First-principles data

r²SCAN predicts that RhAsSe (space group #61) has a cell volume per atom of 18.1 Å^3/atom. PBEsol+DMFT at 600 K with a fixed double counting gives Fe₂CuGe₂ (space group #51) a magnetic-ion share of the DMFT DOS at the gap edge where that share is smaller (0 if gapless or if a wide band sets the gap) of 0.00 %. As measured, Li4SnSe4 (Pnma) has a density of 3.791 g/cm³ (orthorhombic, single crystal, calculated from X-ray cell). r2SCAN+rVV10 predicts that Li₄SnSe₄ (space group #62) has a density of 3.78 g/cm³, an energy above the convex hull of competing phases of -2 meV per atom and a cohesion energy of 3.41 eV atom⁻¹. r²SCAN gives TaNi₉Sb₂ (space group #123) a modulus of rigidity (G) of 84 GPa and an elastic modulus (E) of 221 GPa. Experiment gives ZnFe2O4 (Fd-3m) a shear modulus of 62.5 GPa (single crystal, Hill average of ultrasonic elastic constants of Watanabe et al.). r2SCAN+U predicts that spinel ZnFe₂O₄ (space group #227) has a modulus of rigidity (G) of 75 GPa and an elastic modulus (E) of 198 GPa. r²SCAN gives LaRhPdGe₂ (space group #129) a B0 of 129 GPa. HSE06 gives Ag₂CdBr₄ (space group #121) a computed band gap of 2.84 eV. PBEsol+DMFT at 600 K with a fixed double counting, paramagnetic predicts that Nb₆Mo₅Rh (space group #71) has a paramagnetic DMFT band gap of 0.0 eV, a DFT+DMFT mass enhancement factor of 1.10, a Sommerfeld constant per formula unit calculated within DMFT of 17.4 mJ/(mol K²), a largest single-axis instantaneous local moment from dynamical mean-field theory of 1.74 μB and a largest long-time local moment (z component, paramagnetic DMFT) of 0.10 μB. Measurements on ZnF2 (P42/mnm) find a bulk modulus of 105.2 GPa (adiabatic). r²SCAN predicts that rutile ZnF2 (space group P42/mnm) has a B0 of 117 GPa. r²SCAN predicts that K3Ir2H9 (space group P63/mmc) has a B0 of 21 GPa. r²SCAN predicts that the (201) surface of Mn3Fe5 (space group Cmmm) has a specific surface energy of 2.31 J m-2. LDA predicts that L10 TiHg has a ΔEf of -0.17 eV atom⁻¹. r²SCAN predicts that the (101) surface of tetragonal Fe₃B (space group #82) has a specific surface energy of 2.61 J m-2. PBEsol+DMFT at 600 K with a fixed double counting, paramagnetic gives V₂SnC MAX phase (double counting: fixed, bands: pbesol, kelvin: 600) a paramagnetic DMFT band gap of 0.0 eV, a DFT+DMFT mass enhancement factor of 1.27, a Sommerfeld constant per formula unit calculated within DMFT of 8.6 mJ/(mol K²), a largest long-time local moment (z component, paramagnetic DMFT) of 0.23 μB and a largest single-axis instantaneous local moment from dynamical mean-field theory of 1.82 μB. r²SCAN gives RhAl₂ (space group #227) a cell volume per atom of 14.9 Å^3/atom. HSE06 gives (SOF₃)(PF₆) (space group #62) a computed band gap of 7.29 eV. r²SCAN gives Ca3In(BO3)3 (space group R-3) a cell volume per atom of 11.6 Å^3/atom. r²SCAN predicts that Sc₅SbS₄ (space group #71) has a cell volume per atom of 19.2 Å^3/atom. r²SCAN gives the (111) surface of CaNbO4 (space group P21/c) a specific surface energy of 0.81 J m-2. When TlInTe2 (I4/mcm) is measured, the bulk modulus is 19.4 GPa (tetragonal TlSe-type (B37), powder, high-pressure synchrotron XRD). r2SCAN+rVV10 predicts that tetragonal TlInTe₂ has a B0 of 27 GPa. r²SCAN gives CsRu₂As₂ (space group #139) a ΔEf of -0.50 eV atom⁻¹. In experiments on CoAs3 (Im-3), the band gap is 0.18 eV (skutterudite, polycrystal, hot-pressed, resistivity). r2SCAN+rVV10 predicts that skutterudite CoAs₃ has a computed minimum direct energy gap of 0.22 eV. r²SCAN predicts that WOsBe (space group #46) has a cell volume per atom of 12.3 Å^3/atom. r²SCAN gives the (310) surface of Y₃Cu₂ (space group #127) a work function Φ of 3.27 eV. HSE06 gives Na₈As₂Te (space group #71) a computed minimum direct energy gap of 0.97 eV. HSE06 gives Bi3In2Se7I (space group Pnma) a computed minimum direct energy gap of 1.84 eV. r2SCAN+U predicts that Zn₂V₄O₉ (space group #15) has a modulus of rigidity (G) of 49 GPa and an elastic modulus (E) of 126 GPa. HSE06 fit to orders predicts that Mg₃Ni₃MnO₈ (space group #166) (transition: Curie) has a Curie–Weiss temperature ΘCW from a spin-model fit to HSE06 energies of magnetic orders of -23 K. r2SCAN+U gives NaMnIO₆ (space group #149) an O₂ release energy of 0.70 eV per molecule and a relative mass loss Δm/m0 for the first O₂ release step of 5.3 %. PBEsol+DMFT at 600 K, paramagnetic predicts that Sr2FeO4 (space group I4/mmm) (double counting: following, bands: pbesol, kelvin: 600) has a paramagnetic DMFT band gap of 0.0 eV, a largest long-time local moment (z component, paramagnetic DMFT) of 3.74 μB and a largest single-axis instantaneous local moment from dynamical mean-field theory of 3.902 μB. r²SCAN predicts that Sr₆Y₂Al₄O₁₅ (space group #13) has a cell volume per atom of 14.3 Å^3/atom. r²SCAN gives TiMoN2 (space group Pmmn) a net spin moment of 0.00 μB per atom.